{"compound": "tausonite (SrTiO₃)", "method": "DFT-r2SCAN", "remark": "doubtful", "hole mass (harmonic mean over directions) [m_e]": 1.157}
{"compound": "MoAsF", "space_group": "R3m", "method": "DFT-PBE", "remark": "doubtful", "hole mass (harmonic mean over directions) [m_e]": 1.748}
{"compound": "CdGa2S4", "space_group": "C2", "measured": "CdGa2S4 (I-4): hole mass 0.59 m_e (single crystal, 10 K, analysis of measured exciton spectra)", "method": "DFT-r2SCAN", "hole mass (harmonic mean over directions) [m_e]": 0.535}
{"compound": "MgZnGe2O6", "space_group": "R3", "method": "DFT-PBE", "remark": "doubtful", "hole mass (harmonic mean over directions) [m_e]": 2.612}
{"compound": "WMoS₃Se", "space_group": "Pm", "system": "nanosheet, 2 ML", "method": "PBE+D3(BJ)", "hole mass (harmonic mean over directions) [m_e]": 1.126}
{"compound": "ScInSi₂O₇", "space_group": "C2", "method": "DFT-PBE", "hole mass (harmonic mean over directions) [m_e]": 2.401}
{"compound": "3R-MoSe₂", "space_group": "R3m", "system": "nanosheet, 2 ML", "method": "rVV10", "hole mass (harmonic mean over directions) [m_e]": 1.299}
{"compound": "LaScTa2O8", "space_group": "I-4", "method": "DFT-PBE", "remark": "doubtful", "hole mass (harmonic mean over directions) [m_e]": 1.832}